| Formula | Symmetry | Method | Result | measured |
|---|---|---|---|---|
| ilmenite nickel titanium oxide | - | r2SCAN | spin moment per Ni atom 1.63 μB | ordered moment 2.3 μB (for Ni, neutron diffraction) |
| B2 PdIn | - | r²SCAN+D3 | ΔE_f -0.6 eV/atom | formation enthalpy -122.8 kJ/mol (powder, 320 K, liquid-tin solution calorimetry) |
| α-uranium disilicide | - | OFR2 | spin moment per U atom 1.76 μB | - |
| Rh2TiSn | I4/mmm | LAK | ΔE_f -0.7 eV/atom | - |